Benchmark for Mn (P4132)

Volume: calculated: r2SCAN 14.28 Å³/atom | measured: 12.59 Å³/atom (diffraction)
Lattice constant a: calculated: PBEsol 5.961 Å | measured: 6.29 Å (β); 6.289 Å (β, X-ray diffraction)
Debye temperature: calculated: r2SCAN 447 K | measured: 330 K (β-Mn)